| crystal | space group | system | method | volume per atom [Å³ per atom] | measured |
|---|---|---|---|---|---|
| Li2MgCdSb2 | P-4m2, tetragonal | - | DFT-PBEsol | 24.1 | - |
| 211 MAX phase Nb2AlC | - | uniaxially strained by +3.6% along [11-20] | DFT-r2SCAN | 14.8 | - |
| Rb2KNaCu2As2 | Pm | - | DFT-r2SCAN | 28.3 | - |
| PtS | P6_3mc, hexagonal | - | DFT (LDA) | 17.8 | PtS (P42/mmc): volume 18.36 Å³/atom (diffraction) |
| C4H8N3O4As | P1, triclinic | external pressure of 1 GPa | r2SCAN+D3(BJ) | 9.1 | - |
| Ti4PbN2 | Cmcm, orthorhombic | - | PET-OMAD-S (machine-learned potential) | 13.3 | - |
| Mg2ZrSnN4 | P2/m, monoclinic | - | PET-OMat-S (machine-learned potential) | 11.6 | - |
| Zr2SSe3 | Pm, monoclinic | - | rev-vdW-DF2 | 24.5 | - |
| Al2B5N4As3 | Imm2, orthorhombic | - | DFT-PBEsol | 11.8 | - |
| Yb2PdPtSb2 | P-4m2, tetragonal | - | HSEsol | 23.4 | - |
| W3Se4STe | Cm | - | DFT (LDA) | 20.2 | - |
| SnSSe | Pmn2_1, orthorhombic | - | rev-vdW-DF2 | 24.7 | - |
| TiNiAl6 | C2, monoclinic | - | DFT-r2SCAN | 14.8 | - |
| PbHg4Se2Te3 | I-4m2 | - | DFT-PBEsol | 34.3 | - |
| Li2CuSbS4 | Pc | +1% biaxial strain in the (001) plane | DFT-r2SCAN | 21.2 | - |
| FeRu3 | I4/mmm, tetragonal | - | DFT-r2SCAN | 13.2 | - |
| orthorhombic YAlO3 | - | - | DFT-PBEsol | 10.2 | YAlO3 (P63/mmc): volume 12.34 Å³/atom (diffraction) |
| AlB2 | P6/mmm, hexagonal | - | DFT-r2SCAN | 8.4 | - |
| Pr2Cr12P7 | Pm, monoclinic | - | DFT-PBE | 13.9 | - |
| V2CoSn | Immm | - | DFT-PBEsol | 13.7 | - |
| Ta3Au | Cmmm | at 8 GPa | DFT-HSE06 | 17.1 | Ta3Au (Pm-3n) at ambient pressure: volume 17.78 Å³/atom (diffraction) |
| wolframite-type ZnWO4 | - | under biaxial strain of -2% in the (010) plane | DFT-r2SCAN | 10.8 | unstrained ZnWO4 (P2/c): volume 11.03 Å³/atom (diffraction) |
| Ti4W5 | I4/mmm, tetragonal | uniaxially strained by +3.6% along [100] | DFT-r2SCAN | 16.3 | - |
| Mo3GeSi5 | I4mm, tetragonal | - | DFT-r2SCAN | 13.7 | - |
| In5GaP4Sb2 | Pmm2 | +1.6% biaxial strain in the (010) plane | BEEF-vdW | 29.5 | - |
| ZrTe5 | Cmcm, orthorhombic | uniaxially strained by -0.75% along [001] | r2SCAN+D3(BJ) | 33.6 | - |
| In4PAsSb2 | P-4m2, tetragonal | - | DFT-r2SCAN | 31.0 | - |
| Ga2Al2N3P | Cm, monoclinic | uniaxially strained by -2% along [001] | DFT-r2SCAN | 12.8 | - |
| BaZrS3 | I4/mcm | - | DFT-PBEsol | 24.2 | - |
| CdZn7S8 | P3m1, trigonal | - | DFT-HSE06 | 20.6 | - |
| CuFeO2 | C2/m | - | DFT-PBEsol | 10.9 | CuFeO2 (R-3m): volume 11.41 Å³/atom (diffraction) |
| HfZrPt2Pd4 | P4/mmm, tetragonal | under biaxial strain of +0.8% in the (110) plane | DFT-PBEsol | 15.7 | - |